Task: estimate the PET-OMat-S (machine-learned potential) result for SnC₈Si (Cm, monoclinic) (remark: without LO-TO splitting).
Answer: maximum zone-center phonon frequency (no LO-TO splitting) 1119 cm⁻¹

Task: estimate the RPBE+D3 result for wurtzite AlSb (remark: without LO-TO splitting).
Answer: maximum zone-center phonon frequency (no LO-TO splitting) 320 cm⁻¹
When AlSb (F-43m) is measured, the highest zone-centre phonon is 319 cm⁻¹ (infrared reststrahlen reflectivity).

Q: What does rev-vdW-DF2 give for BAs (P63/mmc) (-0.5% biaxial strain in the (0001) plane) (remark: without LO-TO splitting)?
A: The maximum zone-center phonon frequency (no LO-TO splitting) is 828 cm⁻¹.
Experiment gives unstrained BAs (zinc blende, F-43m) a highest zone-centre phonon of 697.7 cm⁻¹ (single crystal, Raman spectroscopy).

Q: What does MACE-MPA-0 (machine-learned potential) give for Ta₅CrC₆ (Cmmm, orthorhombic) (remark: without LO-TO splitting)?
A: The maximum zone-center phonon frequency (no LO-TO splitting) is 642 cm⁻¹.

Task: estimate the GGA-PBEsol result for Mg₃ZnO₄ (Pmm2, orthorhombic) (+1.5% biaxial strain in the (010) plane) (remark: without LO-TO splitting).
Answer: maximum zone-center phonon frequency (no LO-TO splitting) 530 cm⁻¹

Q: What does PET-OMAD-S (machine-learned potential) give for Ga₆PN₅ (P31m, trigonal) (remark: without LO-TO splitting)?
A: The maximum zone-center phonon frequency (no LO-TO splitting) is 645 cm⁻¹.

Q: What does GGA-PBEsol give for BaSrTi2O6 (I4mm) (remark: without LO-TO splitting)?
A: The maximum zone-center phonon frequency (no LO-TO splitting) is 792 cm⁻¹.

Task: estimate the GGA-PBEsol result for half-Heusler MgCuSb (F4̄3m, cubic) (+1.5% biaxial strain in the (001) plane, other dimensions held) (remark: without LO-TO splitting).
Answer: maximum zone-center phonon frequency (no LO-TO splitting) 211 cm⁻¹

Q: What does GGA-PBE give for SiS₂ (I4̄2d, tetragonal) (on the lattice of GeS2) (remark: without LO-TO splitting)?
A: The maximum zone-center phonon frequency (no LO-TO splitting) is 501 cm⁻¹.
In the lab, unstrained SiS2 (bulk chain structure of edge-sharing tetrahedra, Ibam) shows a highest zone-centre phonon of 630 cm⁻¹ (Raman).

Q: What does rVV10 give for WMoTe₄ (Pmmn, orthorhombic) (-0.75% uniaxial strain along [001]) (remark: without LO-TO splitting)?
A: The maximum zone-center phonon frequency (no LO-TO splitting) is 266 cm⁻¹.

Task: estimate the GGA-PBE result for α-LiAlO₂ (-1.5% uniaxial strain along [0001], other dimensions held) (remark: without LO-TO splitting).
Answer: maximum zone-center phonon frequency (no LO-TO splitting) 706 cm⁻¹

Q: What does DFT-LDA give for GaAl₃N₄ (P4̄3m, cubic) (at 16 GPa) (remark: without LO-TO splitting)?
A: The maximum zone-center phonon frequency (no LO-TO splitting) is 776 cm⁻¹.

Q: What does GGA-PBEsol give for ZrTiCo2Sb2 (P-4m2) (remark: without LO-TO splitting)?
A: The maximum zone-center phonon frequency (no LO-TO splitting) is 267 cm⁻¹.

Task: estimate the GFN1-xTB (tight binding) result for Sn₂Si₃ (Cm, monoclinic) (remark: without LO-TO splitting).
Answer: maximum zone-center phonon frequency (no LO-TO splitting) 491 cm⁻¹

Q: What does GGA-PBEsol give for Rb₂MgZnF₆ (P4/mmm, tetragonal) (remark: without LO-TO splitting)?
A: The maximum zone-center phonon frequency (no LO-TO splitting) is 415 cm⁻¹.

Q: What does PET-OMat-S+D3(BJ) (machine-learned potential) give for SnO (Pmn21) (remark: without LO-TO splitting)?
A: The maximum zone-center phonon frequency (no LO-TO splitting) is 465 cm⁻¹.

Task: estimate the rigid-ion Morse (force field) result for GeSiO₄ (Cmmm, orthorhombic) (+1% uniaxial strain along [001]) (remark: without LO-TO splitting).
Answer: maximum zone-center phonon frequency (no LO-TO splitting) 999 cm⁻¹

Q: What does PBE+D3 give for SnSSe (P2/m, monoclinic) (+3% uniaxial strain along [001], other dimensions held) (remark: without LO-TO splitting)?
A: The maximum zone-center phonon frequency (no LO-TO splitting) is 290 cm⁻¹.

Q: What does PET-OMAD-S (machine-learned potential) give for Cd₅Se₄Te (Imm2, orthorhombic) (remark: without LO-TO splitting)?
A: The maximum zone-center phonon frequency (no LO-TO splitting) is 190 cm⁻¹.

Q: What does PET-OMAD-S (machine-learned potential) give for Pb₃Nb₂O₈ (C2, monoclinic) (remark: without LO-TO splitting)?
A: The maximum zone-center phonon frequency (no LO-TO splitting) is 790 cm⁻¹.

Task: estimate the GGA-PBE result for wurtzite CdS (remark: without LO-TO splitting).
Answer: maximum zone-center phonon frequency (no LO-TO splitting) 280 cm⁻¹
Experimentally, CdS (F-43m) has a highest zone-centre phonon of 246 cm⁻¹ (film, 4.1 nm, 100 K, in situ resonant Raman).

Q: What does MACE-MPA-0 (machine-learned potential) give for Sr2ZrNbO6 (P4/mmm) (remark: without LO-TO splitting)?
A: The maximum zone-center phonon frequency (no LO-TO splitting) is 653 cm⁻¹.

Task: estimate the GGA-PBEsol result for monoclinic KO3Cl (P21/m) (remark: without LO-TO splitting).
Answer: maximum zone-center phonon frequency (no LO-TO splitting) 936 cm⁻¹
In experiments on it, the highest zone-centre phonon is 982 cm⁻¹ (Raman).

Q: What does PET-OMat-S (machine-learned potential) give for CoAgAl₂ (P4/mmm, tetragonal) (-1% biaxial strain in the (001) plane) (remark: without LO-TO splitting)?
A: The maximum zone-center phonon frequency (no LO-TO splitting) is 322 cm⁻¹.

Q: What does PET-OMat-S (machine-learned potential) give for SnO₂ (P4₂/nmc, tetragonal) (on the lattice of ZrO2) (remark: without LO-TO splitting)?
A: The maximum zone-center phonon frequency (no LO-TO splitting) is 678 cm⁻¹.
When unstrained SnO2 (rutile, P42/mnm) is measured, the highest zone-centre phonon is 779.5 cm⁻¹ (powder, 80 K, Raman spectroscopy).

Q: What does SevenNet-0 (machine-learned potential) give for AgScF₄ (R3̄m, rhombohedral) (remark: without LO-TO splitting)?
A: The maximum zone-center phonon frequency (no LO-TO splitting) is 447 cm⁻¹.

Task: estimate the GGA-PBEsol result for ZnCdO₂ (P4/mmm, tetragonal) (+3.6% biaxial strain in the (100) plane, other dimensions held) (remark: without LO-TO splitting).
Answer: maximum zone-center phonon frequency (no LO-TO splitting) 394 cm⁻¹

Task: estimate the WC result for SiGe (Pmma, orthorhombic) (+1.2% biaxial strain in the (100) plane) (remark: without LO-TO splitting).
Answer: maximum zone-center phonon frequency (no LO-TO splitting) 479 cm⁻¹
When Si0.5Ge0.5 (diamond-type random alloy, Fd-3m) is measured, the highest zone-centre phonon is 490 cm⁻¹ (film, 300 K, Raman scattering).

Task: estimate the optB88-vdW result for rhombohedral perovskite KNbO₃ (-2.4% uniaxial strain along [11-20]) (remark: without LO-TO splitting).
Answer: maximum zone-center phonon frequency (no LO-TO splitting) 593 cm⁻¹
Measurements on unstrained KNbO3 (R3m) find a highest zone-centre phonon of 600 cm⁻¹ (A1(TO) frequency).

Task: estimate the GGA-PBEsol result for SrAg₂As₂ (P4/nmm, tetragonal) (remark: without LO-TO splitting).
Answer: maximum zone-center phonon frequency (no LO-TO splitting) 215 cm⁻¹

Q: What does PET-OMat-S (machine-learned potential) give for Sc₂BN₃ (Immm, orthorhombic) (remark: without LO-TO splitting)?
A: The maximum zone-center phonon frequency (no LO-TO splitting) is 705 cm⁻¹.

Q: What does GFN1-xTB (tight binding) give for rutile TiO2 (P42/mnm) (+0.75% biaxial strain in the (001) plane) (remark: without LO-TO splitting)?
A: The maximum zone-center phonon frequency (no LO-TO splitting) is 653 cm⁻¹.
Experiment gives unstrained TiO2 (rutile, P42/mnm) a highest zone-centre phonon of 826 cm⁻¹ (Raman).